{"formula": "In₂Ga₂Se₃Te", "sg": "Cm, monoclinic", "xc": "LDA", "average volume per atom [Å³ per atom]": 27.0}
{"formula": "tin silicide SnSi₁₁", "sg": "C222, orthorhombic", "case": "under 6 GPa pressure", "xc": "GFN1-xTB (tight binding)", "average volume per atom [Å³ per atom]": 16.4}
{"formula": "InGaAlN3", "sg": "Cm", "case": "-2.4% uniaxial strain along [100]", "xc": "PET-MAD-S 1.6 (machine-learned potential)", "average volume per atom [Å³ per atom]": 12.2}
{"formula": "TiOHCl", "sg": "Pmm2, orthorhombic", "case": "(001) biaxial strain, ε = -0.8%", "xc": "LDA", "remark": "doubtful", "average volume per atom [Å³ per atom]": 11.0}
{"formula": "barium iron tin oxide Ba₂FeSnO₆", "sg": "Cmmm, orthorhombic", "xc": "PBEsol", "average volume per atom [Å³ per atom]": 13.2}
{"formula": "manganese metal", "sg": "Fm-3m, cubic", "case": "under 6 GPa pressure", "measured": "Mn (I-43m) at ambient pressure: volume 12.21 Å³/atom (298 K, diffraction)", "xc": "PBE", "remark": "doubtful", "average volume per atom [Å³ per atom]": 10.6}
{"formula": "ordered Hf₀.₆Zr₀.₄S₂", "sg": "C2/m, monoclinic", "case": "uniaxial strain ε = -1% along [010]", "xc": "PET-OMat-S+D3(BJ) (machine-learned potential)", "average volume per atom [Å³ per atom]": 21.5}
{"formula": "intermetallic NiCuAl₄", "sg": "P4/mmm, tetragonal", "xc": "PBE", "average volume per atom [Å³ per atom]": 15.8}
{"formula": "hafnium tantalum niobium nitride HfTaNbN₃", "sg": "P2₁/m, monoclinic", "xc": "PBEsol", "average volume per atom [Å³ per atom]": 10.8}
{"formula": "intermetallic CeNiSn", "sg": "P6₃/mmc, hexagonal", "case": "under 1 GPa pressure", "measured": "CeNiSn (Pnma) at ambient pressure: volume 21.77 Å³/atom (diffraction)", "xc": "r2SCAN", "average volume per atom [Å³ per atom]": 21.7}
{"formula": "ordered Si₀.₅Ge₂.₅P₄", "sg": "Pm, monoclinic", "xc": "PBE", "average volume per atom [Å³ per atom]": 23.3}
{"formula": "In2TeO", "sg": "R-3m", "xc": "SevenNet-0 (machine-learned potential)", "average volume per atom [Å³ per atom]": 21.5}
{"formula": "Zn4SeTe3", "sg": "Pmm2", "xc": "LDA", "average volume per atom [Å³ per atom]": 25.9}
{"formula": "ordered Ge₁.₅Si₀.₅C", "sg": "P3m1, trigonal", "case": "under 2 GPa pressure", "xc": "GFN1-xTB (tight binding)", "average volume per atom [Å³ per atom]": 15.9}
{"formula": "lead zirconium titanium oxide Pb₃ZrTi₂O₉", "sg": "P4mm, tetragonal", "case": "(100) biaxial strain, ε = +2.4%", "xc": "PBE", "average volume per atom [Å³ per atom]": 14.9}
{"formula": "strontium lead titanium oxide Sr₂PbTiO₆", "sg": "P4/mmm, tetragonal", "xc": "r2SCAN", "average volume per atom [Å³ per atom]": 13.6}
{"formula": "AlSc2N3", "sg": "P-3m1", "xc": "MACE-MPA-0 (machine-learned potential)", "average volume per atom [Å³ per atom]": 10.5}
{"formula": "α-tungsten diphosphide", "case": "uniaxial strain ε = +1.6% along [010]", "measured": "unstrained WP2 (C2/m): volume 14.60 Å³/atom (diffraction)", "xc": "rev-vdW-DF2", "average volume per atom [Å³ per atom]": 14.9}
{"formula": "zirconium oxide", "sg": "Pbca, orthorhombic", "measured": "ZrO2 (P21/c): volume 11.88 Å³/atom (diffraction)", "xc": "PBE", "average volume per atom [Å³ per atom]": 13.6}
{"formula": "zabuyelite (lithium carbonate)", "sg": "C2/c, monoclinic", "case": "(001) biaxial strain, ε = +2.4%", "measured": "unstrained Li2CO3 (C2/c): volume 9.74 Å³/atom (diffraction)", "xc": "rev-vdW-DF2", "average volume per atom [Å³ per atom]": 10.0}
{"formula": "SnCSi₂Se₈", "sg": "P3m1, trigonal", "xc": "SevenNet-l3i5 (machine-learned potential)", "average volume per atom [Å³ per atom]": 52.3}
{"formula": "yttrium iron silicide YFe₂Si₂", "sg": "I4/mmm, tetragonal", "xc": "PET-OMat-S (machine-learned potential)", "average volume per atom [Å³ per atom]": 14.9}
{"formula": "palladium", "measured": "volume 14.71 Å³/atom (diffraction)", "xc": "r2SCAN", "average volume per atom [Å³ per atom]": 15.0}
{"formula": "CdMgTe2", "sg": "P3m1", "case": "+1.6% biaxial strain in the (0001) plane", "xc": "PET-MAD-S 1.6 (machine-learned potential)", "average volume per atom [Å³ per atom]": 35.2}
{"formula": "L10 PdZn", "sg": "P4/mmm", "case": "-1% uniaxial strain along [100]", "measured": "unstrained PdZn (P4/mmm): volume 14.06 Å³/atom (diffraction)", "xc": "PBEsol", "average volume per atom [Å³ per atom]": 13.7}
{"formula": "PtPdNi2Ge4", "sg": "Pm", "case": "+0.75% biaxial strain in the (001) plane", "xc": "PBEsol", "average volume per atom [Å³ per atom]": 14.8}
{"formula": "intermetallic IrCuGa₆", "sg": "P-6m2, hexagonal", "xc": "PET-OMat-S (machine-learned potential)", "average volume per atom [Å³ per atom]": 16.9}
{"formula": "In2GaAs3", "sg": "P3m1", "xc": "PET-OMat-S+D3(BJ) (machine-learned potential)", "average volume per atom [Å³ per atom]": 26.7}
{"formula": "tungsten tin sulfide WSnS₄", "sg": "Imma, orthorhombic", "case": "uniaxial strain ε = +1% along [010]", "xc": "PET-OMat-S (machine-learned potential)", "average volume per atom [Å³ per atom]": 23.9}
{"formula": "Zr₂CN", "sg": "R-3m, rhombohedral", "case": "(0001) biaxial strain, ε = -1%", "xc": "PBEsol", "average volume per atom [Å³ per atom]": 12.1}
{"formula": "IrPd3", "sg": "P-6m2", "case": "at 2 GPa", "xc": "LDA", "average volume per atom [Å³ per atom]": 14.0}
{"formula": "rock-salt indium(III) nitride", "measured": "InN (P63mc): volume 15.39 Å³/atom (diffraction)", "xc": "PET-OMat-S (machine-learned potential)", "average volume per atom [Å³ per atom]": 13.1}